DFT results

Task: estimate the PET-OMAD-S (machine-learned potential) result for Al4NP2Sb [Pmm2].
Answer: volume 19.0 A^3/atom

Task: estimate the LDA result for K2NaBP2 [C2/m].
Answer: volume 25.0 A^3/atom
As measured, it has a volume of 27.16 Å³/atom (diffraction).

Q: What does r2SCAN+D3(BJ) give for tetragonal tin monoxide?
A: The volume is 17.2 A^3/atom.
As measured, SnO (P4/nmm) has a volume of 17.48 Å³/atom (diffraction).

Task: estimate the PBEsol result for FeCoNi3Pt3 [C2/m].
Answer: volume 12.5 A^3/atom

Task: estimate the PBEsol result for Ca4Ag3PdZn2 [C2].
Answer: volume 22.4 A^3/atom

Task: estimate the r²SCAN result for PtN2 [Pa-3].
Answer: volume 9.4 A^3/atom

Q: What does PET-OMat-S (machine-learned potential) give for TaCo2Ga [Fm-3m]?
A: The volume is 13.2 A^3/atom.
In experiments on it, the volume is 12.99 Å³/atom (diffraction).

Q: What does PBEsol give for Sc2ZnAl [P4/mmm]?
A: The volume is 18.4 A^3/atom.